In experiments on CaFeSi2O6 (C2/c), the volume is 11.27 Å³/atom (297 K, diffraction). With r²SCAN+U+rVV10, we obtain for clinopyroxene CaFeSi2O6 an average volume per atom of 11.2 A^3/atom.
With r2SCAN meta-GGA, we obtain for TiNiSi-type MnCoGe an average volume per atom of 13.0 A^3/atom.
With r2SCAN meta-GGA, we obtain for Sc2In2N (space group R-3m) an average volume per atom of 19.0 A^3/atom.
As measured, NaBaSbSe3 (P21/c) has a volume of 30.18 Å³/atom (296 K, diffraction). Calculations on NaBaSbSe3 (space group P21/c) with HSE06 hybrid DFT yield an average volume per atom of 30.9 A^3/atom.
With HSE06 hybrid DFT, we obtain for Zn3Al24O40 (space group Cm) an average volume per atom of 9.4 A^3/atom.
Calculations on Hg2BeTe3 (space group Cmc21) with r2SCAN meta-GGA yield an average volume per atom of 30.4 A^3/atom.
Calculations on Na2MnGeO4 (space group Pc) with r²SCAN+U yield an average volume per atom of 13.9 A^3/atom.
Calculations on Cr2SnSeO8 (space group Cmmm) with r²SCAN+U yield an average volume per atom of 10.3 A^3/atom.
Calculations on LuTiSbO6 (space group P312) with HSE06 hybrid DFT yield an average volume per atom of 12.2 A^3/atom.
Calculations on Bi2NiO6 (space group P42/mnm) with HSE06 hybrid DFT yield an average volume per atom of 12.4 A^3/atom.
Experiment gives K3SbSe4 (R3c) a volume of 31.74 Å³/atom (diffraction). Calculations on K3SbSe4 (space group R3c) with r²SCAN+rVV10 yield an average volume per atom of 31.4 A^3/atom.
Calculations on MgCdSeS (space group Pna21) with r2SCAN meta-GGA yield an average volume per atom of 25.7 A^3/atom.
With r2SCAN meta-GGA, we obtain for Ag2Au7 (space group P-31m) an average volume per atom of 17.5 A^3/atom.
With r2SCAN meta-GGA, we obtain for Ti6CN2 (space group P42/mnm) an average volume per atom of 12.5 A^3/atom.
With HSE06 hybrid DFT, we obtain for ordered Sc0.25Al0.75N (space group I-42m) an average volume per atom of 11.3 A^3/atom.
Calculations on BeCdGe2As4 (space group I-4) with r²SCAN+rVV10 yield an average volume per atom of 22.2 A^3/atom.
With HSE06 hybrid DFT, we obtain for La3GaTe2 (space group C2/m) an average volume per atom of 33.3 A^3/atom.
Calculations on Sr2CuZn2P3 (space group P63/mmc) with r2SCAN meta-GGA yield an average volume per atom of 20.5 A^3/atom.
Calculations on CaZn4Se5 (space group P3m1) with HSE06 hybrid DFT yield an average volume per atom of 24.2 A^3/atom.
With r2SCAN meta-GGA, we obtain for CsCuHfSe3 (space group Cmcm) an average volume per atom of 26.7 A^3/atom.
In experiments on Sc2O3 (Ia-3), the volume is 11.92 Å³/atom (diffraction). Calculations on Sc2O3 (space group R-3c) with HSE06 hybrid DFT yield an average volume per atom of 11.6 A^3/atom.
With rev-vdW-DF2, we obtain for MgIn2N2 (space group R-3m) an average volume per atom of 14.7 A^3/atom.
As measured, TlAgSe (Pnma) has a volume of 25.11 Å³/atom (diffraction). With HSE06+D3, we obtain for TlAgSe (space group Pnma) an average volume per atom of 23.2 A^3/atom.
Calculations on La4Sb2O9 (space group P1) with r²SCANh yield an average volume per atom of 20.0 A^3/atom.